Computed values

Q: What does PBE give for Pd₂Ga (P6̄2m)?
A: The electronic DOS in a window of about ±0.2 eV centered on the Fermi energy is 0.464 states/eV per atom.

Measurements on BiCrO3 (C2/c) find an ordered moment of 2.55 μB (for Cr, by neutron diffraction).
Q: What does PBE give for BiCrO3 (P4mm) (remark: not the ground state; doubtful)?
A: The electronic DOS in a window of about ±0.2 eV centered on the Fermi energy is 0.069 states/eV per atom, the DOS spin polarization near E_F is 80.53 % and the largest local magnetic moment (spin contribution) is 2.274 Bohr magnetons.